DFT results

* Ca₂SnTiO₆ (P4/mmm): SevenNet-l3i5 (machine-learned potential) volume per atom 13 Å^3/atom
* 1T-HfS₂: HSE calculated Eg 1.6 eV [observed: band gap = 1.9 eV]
* MgZnSe₂ (P6₃mc): PBEsol+D3(BJ) C13 40.39 GPa, C33 95.04 GPa, C44 13.11 GPa
* InAlN₂ (Cm), +1.2% biaxial strain in the (100) plane: GGA-PBEsol strain energy Es 3.323 meV per atom, average in-plane stress (tensile positive) 3.755 GPa
* WTi₂V₂C₅ (R3m), +2.4% biaxial strain in the (0001) plane: PET-MAD-S 1.6 (machine-learned potential) volume per atom 10 Å^3/atom
* TiO₂ (P4₂/mnm), on the lattice of SnO2: MACE-MPA-0 (machine-learned potential) shear modulus (VRH average) 63.97 GPa, Hill Young's modulus EH 153.5 GPa, C11 123.9 GPa, C12 25.19 GPa, C13 82.00 GPa, C33 240.9 GPa [observed: unstrained TiO2 (P42/mnm): C13 = 146 GPa; unstrained TiO2 (rutile, P42/mnm): shear modulus = 113.6 GPa (298 K), Young's modulus = 290 GPa, C11 = 271.43 GPa (single crystal, 298 K), C12 = 178 GPa (single crystal, 298 K, adiabatic), C33 = 484 GPa (single crystal, 298 K, adiabatic)]
* LiH₂N (P4₂/ncm): MACE-MPA-0+D3(BJ) (machine-learned potential) E − E(I-4) 22.12 meV per atom
* LaIrSi₃ (I4mm), -1.5% biaxial strain in the (110) plane: vdW-DF-cx density of states N(E) averaged over approximately EF ± 0.2 eV 0.326 states/eV per atom, strain energy Es 6.130 meV per atom, average in-plane stress (tensile positive) -3.659 GPa